vdW-DF-cx predicts that hexagonal NbNaSe₂ (P6₃/mmc, No. 194) (+2.4% biaxial strain in the (0001) plane) (remark: without LO-TO splitting) has a maximum zone-center phonon frequency (no LO-TO splitting) of 301 cm⁻¹. PBEsol predicts that 4H-carborundum (+2% uniaxial strain along [11-20], other dimensions held) (remark: without LO-TO splitting) has a maximum zone-center phonon frequency (no LO-TO splitting) of 895 cm⁻¹. When unstrained SiC (3-layer polytype, F-43m) is measured, the highest zone-centre phonon is 795 cm⁻¹ (Raman). PET-MAD-S 1.6 (machine-learned potential) predicts that trigonal ordered Hg₀.₅Zn₀.₅S (P3m1, No. 156) (+1.6% uniaxial strain along [0001], other dimensions held) (remark: without LO-TO splitting) has a maximum zone-center phonon frequency (no LO-TO splitting) of 312 cm⁻¹. PW91 predicts that cubic TlSr (Pm3̄m, No. 221) (+2.4% biaxial strain in the (001) plane) (remark: without LO-TO splitting) has a maximum zone-center phonon frequency (no LO-TO splitting) of 82 cm⁻¹. SevenNet-l3i5 (machine-learned potential) predicts that hexagonal Sc₂Ca₂CAs₂ (P6̄m2, No. 187) (remark: without LO-TO splitting) has a maximum zone-center phonon frequency (no LO-TO splitting) of 496 cm⁻¹. PET-OMat-S (machine-learned potential) gives cubic Ca₃SbN (Pm3̄m, No. 221) (+2% uniaxial strain along [110]) (remark: without LO-TO splitting) a maximum zone-center phonon frequency (no LO-TO splitting) of 319 cm⁻¹. SevenNet-0 (machine-learned potential) predicts that orthorhombic ordered Ti₀.₅Zr₀.₅O₂ (Cmmm, No. 65) (remark: without LO-TO splitting) has a maximum zone-center phonon frequency (no LO-TO splitting) of 734 cm⁻¹. In experiments on Ti0.5Zr0.5O2 (alloy, Pbcn), the highest zone-centre phonon is 799 cm⁻¹ (Raman spectroscopy). PBE predicts that trigonal ordered Cd₀.₅Zn₀.₅Te (P3m1, No. 156) (-1% biaxial strain in the (0001) plane) (remark: without LO-TO splitting) has a maximum zone-center phonon frequency (no LO-TO splitting) of 166 cm⁻¹. PET-OMat-S (machine-learned potential) predicts that cubic tetranickel nitride (Pm3̄m, No. 221) (remark: without LO-TO splitting) has a maximum zone-center phonon frequency (no LO-TO splitting) of 552 cm⁻¹. PET-MAD-S 1.6 (machine-learned potential) predicts that hexagonal AuLiSe (P6₃/mmc, No. 194) (on the lattice of LiAuTe) (remark: without LO-TO splitting) has a maximum zone-center phonon frequency (no LO-TO splitting) of 170 cm⁻¹. r2SCAN gives ThB6 (Pm-3m) (-0.8% biaxial strain in the (001) plane) (remark: without LO-TO splitting) a maximum zone-center phonon frequency (no LO-TO splitting) of 1353 cm⁻¹. LDA gives rhombohedral ordered Ba₀.₅Sr₀.₅O (R3̄m, No. 166) (+2.25% shear strain between [0001] and [11-20]) (remark: without LO-TO splitting) a maximum zone-center phonon frequency (no LO-TO splitting) of 415 cm⁻¹. PBE predicts that hexagonal magnesium selenide (P6₃mc, No. 186) (remark: without LO-TO splitting) has a maximum zone-center phonon frequency (no LO-TO splitting) of 324 cm⁻¹. PBE gives rhombohedral SnHgSiO (R3m, No. 160) (remark: without LO-TO splitting) a maximum zone-center phonon frequency (no LO-TO splitting) of 521 cm⁻¹. rigid-ion Morse (force field) gives tausonite (strontium titanium oxide) (+2.25% shear strain between [110] and [001]) (remark: without LO-TO splitting) a maximum zone-center phonon frequency (no LO-TO splitting) of 703 cm⁻¹. When unstrained SrTiO3 (cubic perovskite, Pm-3m) is measured, the highest zone-centre phonon is 544 cm⁻¹ (single crystal, 300 K, infrared ellipsometry). r2SCAN gives CsRe2P2 (I4/mmm) (on the lattice of CsMn2P2) (remark: without LO-TO splitting) a maximum zone-center phonon frequency (no LO-TO splitting) of 417 cm⁻¹. PBE+D3(BJ) predicts that Ga2AlNP2 (Imm2) (at 20 GPa) (remark: without LO-TO splitting) has a maximum zone-center phonon frequency (no LO-TO splitting) of 723 cm⁻¹. PET-OMAD-S (machine-learned potential) gives monoclinic HfTa₄C₅ (C2/m, No. 12) (remark: without LO-TO splitting) a maximum zone-center phonon frequency (no LO-TO splitting) of 674 cm⁻¹. PBE predicts that trigonal ordered Sc₀.₅In₀.₅N (P3m1, No. 156) (+3.6% biaxial strain in the (0001) plane, other dimensions held) (remark: without LO-TO splitting) has a maximum zone-center phonon frequency (no LO-TO splitting) of 508 cm⁻¹. LDA gives quartz-type gallium orthophosphate (remark: without LO-TO splitting) a maximum zone-center phonon frequency (no LO-TO splitting) of 1166 cm⁻¹. PET-OMAD-S (machine-learned potential) predicts that SnGe (F-43m) (-1.5% biaxial strain in the (001) plane) (remark: without LO-TO splitting) has a maximum zone-center phonon frequency (no LO-TO splitting) of 232 cm⁻¹. PBE gives PbFCl-type BaFI (remark: without LO-TO splitting) a maximum zone-center phonon frequency (no LO-TO splitting) of 239 cm⁻¹. r2SCAN predicts that cubic tripotassium antimonide (Fm3̄m, No. 225) (remark: without LO-TO splitting) has a maximum zone-center phonon frequency (no LO-TO splitting) of 118 cm⁻¹. RPBE gives an atomically thin sheet of molybdenum(IV) selenide (-1% biaxial strain in its plane) (remark: without LO-TO splitting) a maximum zone-center phonon frequency (no LO-TO splitting) of 332 cm⁻¹.